First-principles data

Q: What does r²SCAN give for orthorhombic ZrFe5B2 [Immm, #71]?
A: The atomic volume is 11.2 Å³/atom.

Task: estimate the r²SCAN result for hexagonal MgFe6Ge6 [P6/mmm, #191].
Answer: atomic volume 13.8 Å³/atom
As measured, MgFe6Ge6 (P6/mmm) has a volume of 13.76 Å³/atom (diffraction).

Task: estimate the r²SCAN result for orthorhombic TlSr2YCu2O7 [Pmm2, #25].
Answer: atomic volume 13.3 Å³/atom

Task: estimate the r2SCAN+rVV10 result for monoclinic CrMo2Te6 [C2/m, #12].
Answer: atomic volume 25.6 Å³/atom

Q: What does r²SCAN give for Mn3GeC [Cmcm]?
A: The atomic volume is 11.8 Å³/atom.
When Mn3GeC (I4/mcm) is measured, the volume is 11.68 Å³/atom (diffraction).

Q: What does r²SCAN give for hexagonal TaVP [P-62m, #189]?
A: The atomic volume is 13.7 Å³/atom.

Q: What does r2SCAN+rVV10 give for La2SbS [R-3m]?
A: The atomic volume is 29.8 Å³/atom.

Q: What does r²SCAN give for hexagonal SrPdP [P-6m2, #187]?
A: The atomic volume is 22.1 Å³/atom.